(110)-oriented A15 trivanadium silicide surface by r2SCAN => surface energy σ 2.65 J/m^2
Y2PtS (space group Cmcm) by r2SCAN => net spin moment 0.00 μB per atom
lutetium chromite (space group Pnma) by r²SCAN+U => calculated density 8.58 g/cc, E_hull (compound itself excluded from the hull) -33 meV atom⁻¹
Cd2GeSiP4 (space group I-4) by r²SCAN+rVV10 => net spin moment 0.00 μB per atom
InHf3N2 (space group P63/mmc), (0001) surface, slab: large by RPBE => hydrogen adsorption energy calculated with the RPBE functional -1.20 eV
2H-tungsten disulfide (space group P6_3/mmc), Al in an interstitial position (Al_i) by the study of a defect in HSE06 (with r²SCAN+rVV10's lattice and size correction) => HSE06-calculated depth ΔE of the deepest defect level from the closer of Ec and Ev 0.40 eV
L12 Fe3Ga, neutral Fe vacancy (VFe) by r2SCAN => change in net spin moment caused by a single vacancy -1.62 μB
silver arsenate (space group P-43n) by HSE06 => calculated minimum direct band gap 1.38 eV [observed: band gap 1.55 eV (powder, diffuse reflectance)]
Sc2ZrTi2N6 (space group Cmcm) by HSE06 => calculated minimum direct band gap 0.90 eV, bandgap calculated with spin–orbit coupling (SOC) 0.33 eV
Zn4O(AsO4)2 (space group P21/c) by DD-r²SCANH with spin-orbit coupling => calculated energy gap 5.20 eV
β-La2WO6 (space group P212121) by r2SCAN => V/N 13.9 Å3/atom [observed: La2WO6 (Pmn21): volume 15.04 Å³/atom (298 K, diffraction)]
Pd7Ag2 (space group P-31m) by r²SCAN+rVV10 => calculated density 11.66 g/cc, E_hull (compound itself excluded from the hull) 13 meV atom⁻¹, E_coh 4.17 eV/atom, electronic DOS g(EF) 1.17 per eV per atom